Simulation summary

compound & symmetry & system & method & remark & result & experiment \\
\hline
ZrTaTi2Si4 & Cmmm & -2.25% biaxial strain in the (001) plane & PBEsol & - & density of states within about 0.2 eV of the Fermi energy 0.540 states/eV per atom; E_strain 5.555 meV atom⁻¹; mean biaxial stress (tension positive) -2.841 GPa & - \\
anatase HfO2 & - & - & MS2 & - & calculated E_g^dir 4.901 eV & HfO2 (monoclinic, P21/c): smallest direct gap 5.61 eV (powder, 300 K, diffuse reflectance) \\
Al2SeS & P-6m2 & - & rev-vdW-DF2 & - & min. optical phonon freq. at Γ (imag. as negative) 22.62 cm-1 & - \\
monoclinic Ti3VSi2Ge2 & Pm, monoclinic & - & LAK & - & density of states within about 0.2 eV of the Fermi energy 0.474 states/eV per atom & - \\
Sn2SiGeS4Se4 & C2 & - & r2SCAN & - & calculated E_g^dir 2.263 eV & - \\
WSSe & - & nanosheet & PBE+SOC & - & calculated E_g 0.00 eV & - \\
InGaSe2 & R3m & +1.5% uniaxial strain along [1-100] & LDA & - & E_strain 1.295 meV atom⁻¹; uniaxial tensile stress (negative in compression) 1.069 GPa & - \\
TaAsCl & R3m & +1.2% shear strain between [1-100] and [0001] & PBE+D3(BJ) & - & mean nearest-neighbor separation 2.579 Å; smallest first-neighbour distance of chlorine 2.510 Å; longest Cl–X distance (X = first-shell neighbor) 2.511 Å & - \\
monoclinic ZnPb3S2Se2 & Cm, monoclinic & - & r2SCAN & - & effective mass of electrons 0.37 mₑ & - \\
cubic InTi & Pm-3m, cubic & - & r2SCAN & - & density of states within about 0.2 eV of the Fermi energy 0.912 states/eV per atom; mean magnitude of the group velocity on the Fermi surface 2.960 10⁵ m/s; spin polarisation near the Fermi level 43.39 %; maximum site-projected spin moment 0.817 μ_B; total energy with respect to the CuPt structure type -36.50 meV atom⁻¹ & - \\
TaAlSe2Te2 & - & nanosheet, +1.5% uniaxial strain along the shortest lattice vector & PBEsol & doubtful & work function 4.89 eV & - \\
trigonal NbVP2 & P3m1, trigonal & pressure: 6 GPa & PBE & doubtful & mean magnitude of the group velocity on the Fermi surface 2.583 10⁵ m/s & - \\
cubic perovskite TiSrO3 & - & - & PBE & - & calculated E_g^dir 2.206 eV & smallest direct gap 3.75 eV (cubic perovskite) \\
trigonal Mo2AlKO8 & P-3m1, trigonal & - & HSE06@PBE & - & calculated E_g 5.75 eV & - \\
tetragonal Nb2CaBaO6 & P4/mmm, tetragonal & - & r2SCAN & doubtful & density of states within about 0.2 eV of the Fermi energy 0.251 states/eV per atom & - \\
cadmium thiogallate (Ga2CdS4) & - & +3% axial strain in the [100] direction & MS2 & - & calculated E_g 2.57 eV & unstrained Ga2CdS4 (I-4): band gap 3.44 eV (298 K, direct; nature of gap disputed, absorption) \\